{"formula": "Cs6K4CuAgSb4", "sg": "P2/m", "xc": "DFT-r2SCAN", "mean atomic volume [Å3/atom]": 41}
{"formula": "Ce2Co3IrB4C2", "sg": "C222", "xc": "SG4", "mean atomic volume [Å3/atom]": 11}
{"formula": "ilmenite-type calcium stannate", "xc": "r2SCAN+rVV10+SOC", "mean atomic volume [Å3/atom]": 13, "expt.": "volume 13.29 Å³/atom (diffraction)"}
{"formula": "BaSrIn2I6", "sg": "R3", "xc": "DFT (LDA)", "mean atomic volume [Å3/atom]": 44}
{"formula": "SiN2", "sg": "Pa-3", "xc": "DFT-PBEsol", "mean atomic volume [Å3/atom]": 7}
{"formula": "Ga2AlN2P", "sg": "Imm2", "xc": "DFT-r2SCAN", "mean atomic volume [Å3/atom]": 14}
{"formula": "TaMo3W2Al2", "sg": "I4mm", "xc": "DFT-HSE06", "mean atomic volume [Å3/atom]": 16}
{"formula": "Hf2Zr3N5", "sg": "I4/mmm", "xc": "DFT-PBEsol", "mean atomic volume [Å3/atom]": 12}
{"formula": "Mg6SSe5", "sg": "C2/m", "xc": "MACE-MPA-0 (machine-learned potential)", "mean atomic volume [Å3/atom]": 20}
{"formula": "BaSrTiRuO6", "sg": "F-43m", "xc": "r2SCAN+D3(BJ)-ATM", "mean atomic volume [Å3/atom]": 12}
{"formula": "Ba6IrPt", "sg": "R-3", "xc": "DFT-PBEsol", "mean atomic volume [Å3/atom]": 45}
{"formula": "DyTi2In4", "sg": "I4/mmm", "xc": "PET-OMat-S (machine-learned potential)", "mean atomic volume [Å3/atom]": 22}
{"formula": "CrRh5", "sg": "P-62m", "xc": "DFT-r2SCAN", "mean atomic volume [Å3/atom]": 13}
{"formula": "Rb2LiCrBr6", "sg": "P-3m1", "xc": "DFT-HSE06", "mean atomic volume [Å3/atom]": 31}
{"formula": "Ag2CuSnTe4", "sg": "I-42m", "xc": "DFT-PBEsol", "mean atomic volume [Å3/atom]": 30}
{"formula": "Ba3Cu2Si4", "sg": "C2/m", "xc": "r2SCAN+SOC", "mean atomic volume [Å3/atom]": 25}